Simulation summary

When Cu2O (Pn-3m) is calculated with HSE03, the calculated band gap is 1.94 eV. As measured, it has a band gap of 2.17 eV (cuprite).